According to r2SCAN meta-GGA, Ge3Sn (space group P3m1) (remark: doubtful) has a near-Fermi-level density of states (DOS, window half-width ≈ 0.4 eV) of 0.127 states/eV per atom. According to GGA-PBEsol, Zn substituting for Cu in Cu2CdSnTe4 (space group I-42m) (1 in 8) has a substitutional energy of -0.4 eV. At the PET-MAD-S 1.6 (machine-learned potential) level, the WNbVTaO8(010) surface (space group Imm2, #44) (10.2 Å film) shows a surface energy of 1.2 J/m2. At the GGA-PBEsol level, a two-dimensional structure of Ga6TeSe5 (remark: doubtful) shows an EA of 3.7 eV. According to GGA-PBE, AlN has a calculated band gap of 4.0 eV. When it is measured, the band gap is 6.2 eV (2H, 300 K). According to SevenNet-l3i5+D3(BJ) (machine-learned potential), a neutral indium antisite on the aluminum site (In_Al) (site 2 of 3) in Al3InSc2N6 (space group Cm, #8) (36-atom cell, from the pure elements) has a defect formation enthalpy ΔHf of 3.5 eV. According to GGA-PBE, a neutral Mo-on-Se antisite in a sheet of MoSe2 (under -1% of biaxial strain in its plane, 36-atom cell) (remark: doubtful) has a valence band maximum below the vacuum level of 4.7 eV. At the optB88-vdW level, PbGe (space group F-43m) shows a near-Fermi-level density of states (DOS, window half-width ≈ 0.4 eV) of 0.183 states/eV per atom. According to GGA-PBE, Sb substituting for Se in hexagonal FeSe (space group P63/mmc) (1 in 16) has a near-Fermi-level density of states (DOS, window half-width ≈ 0.4 eV) of 1.114 states/eV per atom, an electron spin polarization in an energy window around EF of -43.35 %, a total spin magnetic moment of the cell of 36.73 Bohr magnetons and a maximum spin magnetic moment on a single atom of 2.416 Bohr magnetons. According to rVV10, NbYO4 (space group P2/c, #13) has a calculated band gap of 3.5 eV. When NbYO4 (monoclinic fergusonite, C2/c) is measured, the band gap is 4.55 eV (powder, UV-vis diffuse reflectance). At the DFT-LDA level, V2MnK2O7 (space group P-421m, #113) shows a maximum spin magnetic moment on a single atom of 4.473 Bohr magnetons. According to HSE06 hybrid DFT, In4AsP3 (space group Amm2, #38) has a calculated band gap of 0.7 eV. According to GGA-PBE, the (100) surface of Bi2Se3 (space group Pnma) (17.5 Å film) has a valence band maximum below the vacuum level of 5.3 eV. At the PET-OMat-S (machine-learned potential) level, mercury at the indium position (Hg_In) in In4Sb3As (space group P-43m, #215) (1 in 16) shows a substitutional energy of 0.7 eV. At the PET-MAD-S 1.6+D3(BJ) (machine-learned potential) level, Ga5P2As2Sb (space group R3m, #160) shows a minimum optical phonon frequency ω_min at the Γ point (imaginary modes negative) of 41.01 cm⁻¹. At the HSE06 hybrid DFT level, a sheet of BiSb3TeSe5 shows a calculated band gap of 1.0 eV. At the MACE-MPA-0 (machine-learned potential) level, CdZn2SSe2 (space group P1, #1) shows a vt (polycrystal) of 2.103 km s⁻¹ and a Debye temperature from elastic constants of 241.4 K. At the HSE06 hybrid DFT level, a two-dimensional structure of PbSnSSe shows a calculated band gap of 1.7 eV. At the GGA-PBE level, a neutral interstitial lithium atom (Li_i) in NiO (space group R-3m, #166) (28-atom cell) shows a maximum host-atom displacement of 0.282 Å. According to GGA-PBEsol, the (010) surface of CoPt2Ni2 (space group Imm2) (7.2 Å film) has a surface energy of 2.4 J/m2. At the PET-MAD-S 1.6 (machine-learned potential) level, CaZnO2 (space group R-3m) shows an average volume per atom of 12 Å³ per atom. According to DFT-LDA, the AlAs(110) surface (14.2 Å film) has an EA of 4.7 eV. Experimentally, AlAs (F-43m) has an electron affinity of 3.5 eV (approximate value). According to revTPSS, AlFeBi2O6 (space group R3, #146) has a maximum spin magnetic moment on a single atom of 3.987 Bohr magnetons. At the DFT-LDA level, Cu2AgNi (space group I-4m2, #119) (remark: doubtful: it includes the strain energy of another functional's geometry) shows a formation energy of 0.1 eV atom⁻¹.